DFT results

Task: estimate the r2SCAN+U result for double perovskite MoMnBa2O6 (Fm-3m).
Answer: mean free path at which the normalized cumulative κph reaches 0.5 at 300 K in r²SCAN+U BTE calculations 9.1 nm, relative weight of four-phonon processes in the scattering of heat-conducting phonons at 300 K (r2SCAN+U Boltzmann transport) 13.8 % and fraction of bulk lattice thermal conductivity retained at a grain size of 50 nm (300 K, r2SCAN+U) 73 %

Task: estimate the HSE06 hybrid DFT result for O3-NaScO2 (R-3m) (wavelength: 589).
Answer: refractive index n at 589 nm from the HSE06 band structure 1.84 and optical birefringence at a wavelength of 589 nm based on the HSE06 electronic structure 0.102

Task: estimate the r2SCAN+rVV10 result for monoclinic CdCu2PbTe3Se (Cm).
Answer: volume per atom 29.1 Å3/atom

Task: estimate the r2SCAN with independent particles and HSE06's gap, at 589 nm result for Sr2YNbO6 (P21/c).
Answer: birefringence Δn at 589 nm for a photon energy below the direct gap 0.010 and refractive index at 589 nm (for photon energies below the direct gap) 2.05

Task: estimate the r2SCAN meta-GGA result for Ca2ScO3 (Immm).
Answer: shear modulus of elasticity 96 GPa and elastic modulus (E) 234 GPa

Q: What does r2SCAN meta-GGA give for CaTi2S4 (P-1)?
A: The maximum local moment m_max is 0.70 μ_B, the spontaneous magnetization is 0.00 T, the magnitude of the spin polarisation P at the Fermi energy is 0.00 % and the FM stabilisation energy against the most favourable competing order is -11 meV per magnetic atom.

Task: estimate the r2SCAN meta-GGA result for cubic ordered GaAs0.25P0.75 (P-43m).
Answer: net magnetic moment μ 0.00 μ_B/atom

Task: estimate the GGA-PBEsol result for Ba3Ga3N5 (C2/c) (temperature: 300).
Answer: τ_4ph⁻¹/τ_tot⁻¹ of heat-carrying modes (300 K, BTE, PBEsol) 11.0 % and thermal-conductivity-weighted median phonon mean free path Λ50 at 300 K (Boltzmann transport, PBEsol) 9.6 nm

Task: estimate the r2SCAN+DMFT at 600 K with J = 0.4 eV and a fixed double counting result for tetragonal neodymium iron germanide NdFe2Ge2 (I4/mmm) (j: 0.4, double counting: fixed, bands: r2scan, kelvin: 600) (remark: with mostly assumed scattering).
Answer: κe(600 K) from paramagnetic DMFT 16.6 W/m-K

Q: What does r2SCAN meta-GGA give for hexagonal LiMgIn intermetallic (P6_3/mmc)?
A: The calculated density is 3.99 g cm⁻³, the decomposition energy (negative if stable) is 19 meV per atom, the cohesive energy Ec is 2.15 eV/atom and the density of states at the Fermi level is 0.31 per eV per atom.

Task: estimate the r2SCAN meta-GGA result for hexagonal Ag3Hg intermetallic (P6_3/mmc).
Answer: net magnetic moment μ 0.00 μ_B/atom

Q: What does HSE06 hybrid DFT give for tetragonal europium iridium indium germanide EuIr4In2Ge4 (I-42m)?
A: The calculated minimum vertical gap between the valence and conduction bands is 0.81 eV.

Q: What does r2SCAN+rVV10 give for half-Heusler BiMgLi?
A: The formation energy is -0.53 eV/atom.

Task: estimate the r2SCAN meta-GGA result for the (010) surface plane of monoclinic barium manganese oxide BaMn2O4 (P2_1/m).
Answer: VBM depth below vacuum 3.41 eV

Q: What does r2SCAN meta-GGA give for hexagonal SrPd3Zn2 intermetallic (P6/mmm)?
A: The net magnetic moment μ is 0.00 μ_B/atom.

Task: estimate the Meep, on r2SCAN result for rock-salt HgSe (Fm-3m).
Answer: extinction ratio of the wire grid at 193 nm 10.8 dB and wire-grid polarizer transmittance at 193 nm 23 %

Q: What does DD-RSH-CAM with spin-orbit coupling give for orthorhombic gold indium telluride AuInTe2 (Ibam)?
A: The calculated band-gap energy is 1.41 eV.

Q: What does r2SCAN meta-GGA give for rhombohedral indium telluride In3Te2 (R-3m)?
A: The volume per atom is 30.9 Å3/atom.

Q: What does r2SCAN, from the optical spectrum give for rock-salt ZrC (Fm-3m)?
A: The free-carrier plasma frequency ωp is 3.25 eV.

Q: What does r2SCAN meta-GGA give for the (100) surface plane of orthorhombic calcium palladium arsenide CaPd2As (Pnma)?
A: The E_vac − EF is 2.74 eV.

Q: What does a photodiode's simulation (drift-diffusion, with HSE06's gap and AMSET on r2SCAN's bands) give for monoclinic bismuth scandium oxide BiScO4 (P2/c)?
A: The bandwidth-efficiency product is 0.00 GHz and the photodiode quantum efficiency (QE) at 580 nm is 0.00 %.

Q: What does AMSET (on HSE06's bands) give for tetragonal MgAg2GeTe4 (I-4) (wavelength: 780, thickness: 2000, diameter: 20, bias: 3, gap: HSE06, bands: hse06)?
A: The electron drift mobility in the photodiode is 289.3 cm2/V·s and the hole drift mobility in the photodiode is 130.3 cm2/V·s.

Q: What does r2SCAN meta-GGA give for rhombohedral barium tantalum vanadium oxide BaTa2V2O11 (R-3m)?
A: The formation energy is -2.99 eV/atom.

Q: What does r2SCAN meta-GGA give for cubic zirconium niobium nitride ZrNb3N4 (Pm-3m)?
A: The volume per atom is 11.1 Å3/atom.

Q: What does isotropic Eliashberg theory in r2SCAN give for rhombohedral yttrium zirconium nitride YZrN2 (R-3m)?
A: The isotropic Migdal–Eliashberg critical temperature is 1.9 K.

Task: estimate the r2SCAN meta-GGA result for the (10-10) surface of Hf2GaC (P63/mmc).
Answer: surface energy σ 1.96 J/m²

Task: estimate the r2SCAN+rVV10 result for monoclinic disodium tetrahydrogen orthotellurate (Na2H4TeO6) (C2/c).
Answer: calculated density 3.48 g cm⁻³, decomposition energy (negative if stable) -29 meV per atom and cohesive energy Ec 3.79 eV/atom

Task: estimate the r2SCAN meta-GGA result for orthorhombic calcium metatantalate.
Answer: bulk modulus 141 GPa

Task: estimate the r2SCAN+rVV10 result for the (01-15) surface plane of rhombohedral calcium sulfide Ca4S3 (R-3m).
Answer: surface energy σ 0.68 J/m²

Task: estimate the r2SCAN meta-GGA result for orthorhombic strontium cadmium gallium oxide SrCdGa4O8 (Imm2).
Answer: calculated density 5.43 g cm⁻³, decomposition energy (negative if stable) 36 meV per atom and cohesive energy Ec 4.76 eV/atom

Task: estimate the r2SCAN+rVV10 result for monoclinic cesium rhenium sulfide Cs4Re6S13 (C2/c).
Answer: volume per atom 24.9 Å3/atom
In experiments on Cs4Re6S13 (C2/c), the volume is 25.29 Å³/atom (diffraction).

Task: estimate the a photodiode's simulation (drift-diffusion, with HSE06's gap and AMSET on r2SCAN's bands) result for MgCdSn2P4 (I-4).
Answer: PD bandwidth 24.69 GHz, bandwidth-efficiency product 24.69 GHz, photocurrent density at saturation 2955.4 A/cm² and photodiode quantum efficiency (QE) at 213 nm 100 %